Relaxed structures from a DFT study of interstitial Cr in Ga2O3 (R-3c)

They can include metastable forms and reference structures, such as a clean host or a free molecule. Learned potentials proposed many of the starting structures, and made any amorphous part.

A periodic cell (CrGa32O48, net moment 4 μB), relaxed in DD-RSH-CAM with forces of up to 0.25 eV/Å left:
81
Lattice="-4.9855 -8.6352 0 -9.971 0 0 -4.9855 -2.8784 -8.9624" pbc="T T T"
Ga -9.985 -8.644 -8.699
Ga -12.473 -4.311 -8.701
Ga -7.481 -4.319 -8.692
Ga -14.947 -8.623 -8.367
O -8.999 -10.086 -7.867
O -9.22 -7.062 -7.916
O -11.505 -5.768 -7.914
O -14.207 -4.439 -7.876
O -9.235 -4.429 -7.925
O -6.712 -2.744 -7.882
O -13.957 -10.074 -7.791
O -16.703 -8.782 -7.784
O -11.673 -8.748 -7.786
O -14.213 -7.034 -7.775
O -6.52 -5.731 -7.799
O -11.724 -2.78 -7.794
Ga -12.457 -7.168 -6.999
Ga -7.515 -7.194 -7.028
Ga -9.953 -2.895 -7.016
Ga -4.983 -2.882 -7.046
Ga -9.997 -5.742 -6.673
Ga -17.433 -10.11 -6.429
Ga -12.433 -10.039 -6.446
Ga -14.981 -5.751 -6.429
O -8.207 -8.536 -5.693
O -13.247 -5.883 -5.678
O -8.257 -5.839 -5.692
O -8.428 -2.827 -5.706
O -15.692 -10.199 -5.589
O -10.707 -10.213 -5.629
O -13.203 -8.486 -5.587
O -15.936 -7.209 -5.58
O -10.909 -7.159 -5.622
O -10.713 -4.217 -5.644
O -5.729 -4.175 -5.632
O -13.44 -2.895 -5.61
Ga -9.928 -8.683 -4.854
Ga -14.922 -8.633 -4.752
Ga -12.488 -4.348 -4.818
Ga -7.438 -4.202 -4.847
Ga -7.363 -7.283 -4.191
Ga -12.502 -7.209 -4.173
Ga -4.968 -2.881 -4.191
Ga -9.992 -2.782 -4.199
Cr -9.642 -5.787 -4.112
O -9.09 -7.612 -3.525
O -11.989 -5.583 -3.455
O -8.832 -4.061 -3.532
O -6.456 -8.699 -3.356
O -11.479 -8.619 -3.367
O -14.242 -7.329 -3.359
O -6.76 -5.65 -3.367
O -11.693 -3.014 -3.363
O -6.665 -2.965 -3.379
O -4.215 -1.389 -3.351
O -9.187 -1.265 -3.365
O -4.095 -4.297 -3.346
Ga -7.462 -1.446 -2.555
Ga -5.013 -5.753 -2.549
Ga -2.499 -1.464 -2.539
Ga -9.964 -8.65 -2.015
Ga -12.511 -4.337 -2.006
Ga -7.521 -4.333 -2
Ga -14.957 -8.64 -1.936
Ga -10.065 -5.765 -1.942
O -5.774 -4.465 -1.153
O -5.985 -1.442 -1.155
O -13.227 -8.776 -1.117
O -8.239 -8.757 -1.139
O -5.759 -7.074 -1.124
O -13.46 -5.777 -1.115
O -8.268 -2.767 -1.147
O -3.25 -2.759 -1.145
O -10.961 -1.445 -1.12
O -10.734 -7.208 -0.929
O -8.401 -5.682 -0.892
O -10.87 -4.414 -0.903
Ga -5 -2.891 -0.443
Ga -12.501 -7.219 -0.26
Ga -7.473 -7.213 -0.28
Ga -9.982 -2.854 -0.271

A periodic cell (CrGa32O48, charge +1, net moment 3 μB), relaxed in DD-RSH-CAM with forces of up to 0.10 eV/Å left:
81
Lattice="-4.9855 -8.6352 0 -9.971 0 0 -4.9855 -2.8784 -8.9624" pbc="T T T"
Ga -9.977 -8.652 -8.682
Ga -12.474 -4.304 -8.682
Ga -7.461 -4.316 -8.682
Ga -14.956 -8.635 -8.491
O -9.176 -7.069 -7.908
O -11.507 -5.791 -7.911
O -9.23 -4.409 -7.907
O -13.955 -10.072 -7.814
O -8.988 -10.073 -7.849
O -16.7 -8.782 -7.81
O -11.694 -8.746 -7.817
O -14.214 -7.05 -7.81
O -6.517 -5.756 -7.821
O -14.197 -4.45 -7.846
O -11.699 -2.766 -7.819
O -6.727 -2.747 -7.846
Ga -12.485 -7.197 -7.009
Ga -7.468 -7.213 -7.008
Ga -9.96 -2.86 -7.009
Ga -4.985 -2.879 -7.033
Ga -9.973 -5.757 -6.788
Ga -17.454 -10.084 -6.422
Ga -12.453 -10.077 -6.422
Ga -14.96 -5.75 -6.422
O -15.708 -10.215 -5.599
O -10.729 -10.226 -5.605
O -13.215 -8.504 -5.599
O -8.227 -8.503 -5.604
O -15.942 -7.196 -5.596
O -10.889 -7.189 -5.564
O -13.216 -5.9 -5.605
O -8.268 -5.842 -5.566
O -10.752 -4.25 -5.569
O -5.724 -4.186 -5.605
O -13.457 -2.867 -5.602
O -8.467 -2.877 -5.602
Ga -9.952 -8.705 -4.785
Ga -14.955 -8.637 -4.769
Ga -12.531 -4.302 -4.785
Ga -7.428 -4.27 -4.785
Cr -9.97 -5.758 -4.478
Ga -12.514 -7.246 -4.176
Ga -7.409 -7.215 -4.176
Ga -4.985 -2.879 -4.192
Ga -9.988 -2.811 -4.176
O -6.483 -8.65 -3.36
O -11.474 -8.639 -3.361
O -14.217 -7.331 -3.356
O -9.187 -7.27 -3.393
O -11.676 -5.674 -3.395
O -6.725 -5.617 -3.357
O -9.049 -4.325 -3.397
O -3.999 -4.32 -3.366
O -11.712 -3.014 -3.358
O -6.725 -3.011 -3.363
O -9.211 -1.29 -3.357
O -4.232 -1.302 -3.363
Ga -4.981 -5.766 -2.54
Ga -7.486 -1.439 -2.54
Ga -2.486 -1.433 -2.54
Ga -9.968 -5.76 -2.171
Ga -9.98 -8.657 -1.953
Ga -12.474 -4.303 -1.954
Ga -7.456 -4.319 -1.953
Ga -14.956 -8.637 -1.928
O -5.727 -4.466 -1.151
O -3.241 -2.734 -1.151
O -13.214 -8.769 -1.116
O -8.241 -8.75 -1.142
O -10.71 -7.108 -1.055
O -5.743 -7.066 -1.116
O -13.424 -5.76 -1.14
O -8.434 -5.725 -1.05
O -10.765 -4.447 -1.053
O -8.247 -2.77 -1.144
O -10.953 -1.443 -1.113
O -5.985 -1.444 -1.148
Ga -4.984 -2.882 -0.469
Ga -12.48 -7.2 -0.279
Ga -7.467 -7.212 -0.279
Ga -9.963 -2.864 -0.279

A periodic cell (CrGa32O48, net moment 2 μB), relaxed in DD-RSH-CAM with forces of up to 0.12 eV/Å left:
81
Lattice="-4.9855 -8.6352 0 -9.971 0 0 -4.9855 -2.8784 -8.9624" pbc="T T T"
Ga -9.977 -8.653 -8.682
Ga -12.474 -4.304 -8.682
Ga -7.461 -4.316 -8.682
Ga -14.957 -8.634 -8.482
O -9.178 -7.068 -7.911
O -11.508 -5.792 -7.915
O -9.23 -4.409 -7.908
O -13.954 -10.074 -7.813
O -8.989 -10.075 -7.849
O -16.702 -8.783 -7.807
O -11.692 -8.747 -7.815
O -14.214 -7.047 -7.807
O -6.518 -5.755 -7.822
O -14.198 -4.449 -7.844
O -11.702 -2.766 -7.816
O -6.727 -2.747 -7.845
Ga -12.485 -7.197 -7.011
Ga -7.47 -7.212 -7.01
Ga -9.96 -2.861 -7.011
Ga -4.985 -2.879 -7.033
Ga -9.974 -5.757 -6.79
Ga -17.455 -10.085 -6.42
Ga -12.453 -10.077 -6.421
Ga -14.961 -5.749 -6.42
O -15.707 -10.216 -5.599
O -10.727 -10.226 -5.605
O -13.214 -8.504 -5.599
O -8.227 -8.503 -5.603
O -15.942 -7.195 -5.594
O -10.885 -7.185 -5.567
O -13.216 -5.901 -5.604
O -8.271 -5.841 -5.57
O -10.752 -4.256 -5.574
O -5.725 -4.185 -5.605
O -13.456 -2.868 -5.599
O -8.466 -2.875 -5.598
Ga -9.952 -8.703 -4.786
Ga -14.955 -8.637 -4.771
Ga -12.529 -4.304 -4.785
Ga -7.43 -4.27 -4.785
Cr -9.97 -5.758 -4.473
Ga -12.513 -7.246 -4.177
Ga -7.411 -7.214 -4.176
Ga -4.985 -2.879 -4.191
Ga -9.987 -2.811 -4.175
O -6.483 -8.65 -3.363
O -11.475 -8.64 -3.365
O -14.217 -7.331 -3.357
O -9.186 -7.27 -3.388
O -11.679 -5.673 -3.392
O -6.725 -5.616 -3.359
O -9.049 -4.324 -3.395
O -4 -4.321 -3.368
O -11.712 -3.014 -3.361
O -6.725 -3.011 -3.363
O -9.212 -1.289 -3.357
O -4.233 -1.302 -3.363
Ga -4.982 -5.766 -2.541
Ga -7.486 -1.438 -2.54
Ga -2.485 -1.434 -2.542
Ga -9.967 -5.76 -2.166
Ga -9.979 -8.657 -1.952
Ga -12.473 -4.305 -1.953
Ga -7.457 -4.318 -1.952
Ga -14.955 -8.637 -1.928
O -5.727 -4.469 -1.155
O -3.239 -2.734 -1.155
O -13.213 -8.769 -1.117
O -8.238 -8.751 -1.144
O -10.71 -7.109 -1.054
O -5.744 -7.067 -1.118
O -13.424 -5.762 -1.139
O -10.764 -4.448 -1.051
O -8.248 -2.768 -1.145
O -10.951 -1.442 -1.113
O -5.985 -1.442 -1.149
O -8.432 -5.723 -1.047
Ga -4.984 -2.882 -0.475
Ga -12.48 -7.2 -0.279
Ga -7.467 -7.213 -0.28
Ga -9.963 -2.863 -0.279

A periodic cell (CrGa32O48, charge +6), relaxed in DD-RSH-CAM with forces of up to 0.19 eV/Å left:
81
Lattice="-4.9855 -8.6352 0 -9.971 0 0 -4.9855 -2.8784 -8.9624" pbc="T T T"
Ga -14.937 -8.688 -8.605
Ga -9.92 -8.607 -8.604
Ga -12.498 -4.303 -8.604
O -11.73 -8.659 -7.914
O -14.081 -7.092 -7.914
O -11.543 -5.841 -7.912
O -13.905 -10.123 -7.775
O -8.957 -10.031 -7.833
O -16.65 -8.807 -7.833
O -9.194 -6.995 -7.772
O -6.619 -5.677 -7.775
O -14.257 -4.479 -7.773
O -9.063 -4.375 -7.775
O -6.717 -2.905 -7.774
O -11.747 -2.755 -7.833
Ga -7.436 -7.291 -7.086
Ga -10.054 -2.862 -7.085
Ga -4.91 -2.809 -7.086
Ga -12.452 -7.2 -6.775
Ga -7.467 -4.321 -6.642
Ga -17.437 -10.078 -6.423
Ga -12.487 -10.036 -6.355
Ga -14.89 -5.75 -6.354
Ga -9.98 -5.813 -6.354
O -15.664 -10.201 -5.636
O -10.727 -10.236 -5.635
O -8.248 -8.482 -5.636
O -15.943 -7.174 -5.636
O -10.688 -4.189 -5.637
O -13.445 -2.917 -5.635
O -13.205 -8.507 -5.542
O -10.947 -7.199 -5.539
O -13.206 -5.898 -5.541
O -8.23 -5.687 -5.469
O -5.903 -4.298 -5.471
O -8.27 -2.977 -5.47
Ga -10.001 -8.656 -4.76
Ga -14.939 -8.593 -4.76
Ga -12.416 -4.349 -4.76
Ga -7.531 -7.33 -4.259
Ga -4.825 -2.87 -4.257
Ga -10.043 -2.759 -4.258
Cr -7.467 -4.319 -4.215
Ga -12.451 -7.199 -4.031
O -6.465 -8.648 -3.424
O -9.198 -7.298 -3.361
O -6.649 -5.757 -3.358
O -9.119 -4.308 -3.357
O -4.02 -4.331 -3.362
O -11.715 -3.021 -3.422
O -6.629 -2.894 -3.358
O -9.182 -1.329 -3.361
O -4.219 -1.288 -3.422
O -11.472 -8.658 -3.311
O -14.203 -7.319 -3.31
O -11.681 -5.619 -3.311
Ga -2.48 -1.44 -2.734
Ga -10.003 -5.854 -2.401
Ga -4.871 -5.752 -2.401
Ga -7.526 -1.358 -2.4
Ga -9.977 -8.671 -1.951
Ga -14.965 -8.609 -1.951
Ga -12.416 -4.319 -1.951
O -8.209 -8.744 -1.204
O -3.271 -2.757 -1.202
O -10.925 -1.47 -1.202
O -13.247 -8.772 -1.068
O -10.696 -7.104 -1.07
O -5.749 -7.08 -1.075
O -8.448 -5.785 -1.068
O -13.416 -5.726 -1.069
O -10.711 -4.433 -1.076
O -5.712 -4.443 -1.068
O -8.241 -2.743 -1.068
O -5.94 -1.455 -1.075
Ga -7.468 -4.324 -0.49
Ga -12.453 -7.2 -0.298
Ga -7.479 -7.241 -0.301
Ga -9.986 -2.853 -0.301
Ga -4.937 -2.875 -0.301
Ga -2.483 -1.446 -0.107
